Computed values

With BLYP, we obtain for CuGaC (F-43m, no. 216) a computed band gap of 0.00 eV. With HSE06@PBE, we obtain for In2Ga2Se3Te (Cm, no. 8) (+2% equibiaxial strain in (100)) (remark: doubtful: the step to a band edge, which was taken from another method's bands, may not hold here) a computed band gap of 0.00 eV. With r2SCAN+D4, we obtain for In2BSb3 (Imm2, no. 44) (-2.4% uniaxial strain parallel to [001]) a computed band gap of 0.00 eV. Calculations on cassiterite (tin(IV) oxide) (+1.5% equibiaxial strain in (001)) with PBE yield a computed band gap of 0.53 eV. In experiments on unstrained SnO2 (P42/mnm), the band gap is 3.54 eV. With PBE, we obtain for Rh2Co4Ni (Imm2, no. 44) (-2.4% equibiaxial strain in (100)) a computed band gap of 0.00 eV. With LDA, we obtain for IrCuAl (Imma, no. 74) (12 GPa) a computed band gap of 0.00 eV. With LDA, we obtain for W3TaS2Se6 (P3m1, no. 156) a computed band gap of 0.00 eV. With LDA, we obtain for CdSnSbBi (Pmm2, no. 25) (-2% equibiaxial strain in (100)) a computed band gap of 0.00 eV. With PBE, we obtain for Na3WN3 (Cc, no. 9) (+1.5% equibiaxial strain in (010)) a computed band gap of 1.74 eV. With HSEsol, we obtain for Mg2SiGeO6 (R3, no. 146) a computed band gap of 5.60 eV. With PBEsol, we obtain for InGaSe2 (I222, no. 23) (-2% equibiaxial strain in (001)) (remark: doubtful: the gap is so narrow that the bands may be crossed or inverted) a computed band gap of 0.02 eV. Calculations on chromium(III) vanadate-III (under uniaxial strain of -1.5% in the [001] direction, other dimensions fixed) with PBE yield a computed band gap of 0.58 eV. As measured, CrVO4 (Cmcm) has an optical gap of 2.62 eV (from a Tauc plot for direct transitions, at room temperature, by optical absorption, on a pressed polycrystalline pellet). With SCAN, we obtain for Ge2Au2Te5 (P-3m1, no. 164) a computed band gap of 0.00 eV. Calculations on SnZnSeTe (R3m) with r2SCAN yield a computed band gap of 0.32 eV. Calculations on B3 aluminium arsenide (+2.25% biaxial strain in (001), no Poisson relaxation) with HSE06@PBE yield a computed band gap of 2.01 eV. As measured, unstrained AlAs (F-43m) has a band gap of 2.17 eV (298 K). With PBE0, we obtain for Ag3AsSe3 (R3c, no. 161) a computed band gap of 1.91 eV. Calculations on CdZnSe2 (P3m1) with HSE06@PBE yield a computed band gap of 1.45 eV. In the lab, CdZnSe2 (alloy, F-43m) shows a band gap of 2.1 eV (experimental value quoted from Adachi's 2009 compilation). Calculations on h-BN (P63/mmc) (-1.2% biaxial strain in the (0001) plane) with GW (G₀W₀@PBEsol) yield a computed band gap of 5.22 eV. In the lab, unstrained BN (hexagonal, P63/mmc) shows a band gap of 5.9 eV (direct). Calculations on h-tungstia (P6/mmm, no. 191) (+0.5% uniaxial strain parallel to [11-20]) with HSE06@PBE yield a computed band gap of 2.17 eV. As measured, WO3 (hexagonal, P6/mmm) has a band gap of 2.74 eV (nanostructure, UV-vis diffuse reflectance). Calculations on Zn4Sn2SiGeN8 (P1) with PBE0@PBE yield a computed band gap of 3.04 eV. Calculations on Cr2Cl5 (C2/c) with r2SCAN yield a computed band gap of 0.52 eV. Calculations on rhombohedral Sb2Se3 (R-3m) with HSEsol (remark: doubtful: the step to a band edge, which was taken from another method's bands, may not hold here) yield a computed band gap of 0.00 eV. In experiments on Sb2Se3 (phase not stated), the band gap is 1.2 eV (direct, approximate). Calculations on ZrNbN2 (Pmm2) with PBEsol yield a computed band gap of 0.00 eV. Calculations on InGaAsSb (I-4m2, no. 119) with PBE0 yield a computed band gap of 0.65 eV.